Calculated properties

CuMnO2 (P-1), +3% uniaxial strain along [001], other dimensions held / DFT-PBE / max. atomic spin moment m$_{s}$ 3.565 μB / total energy per atom referenced to zero strain 9.551 meV per atom / uniaxial stress (+ tensile, − compressive) 8.966 GPa [experiment: unstrained CuMnO2 (triclinic, magnetically ordered, P-1): ordered moment 3.05 μB (powder, for Mn, earlier neutron diffraction)]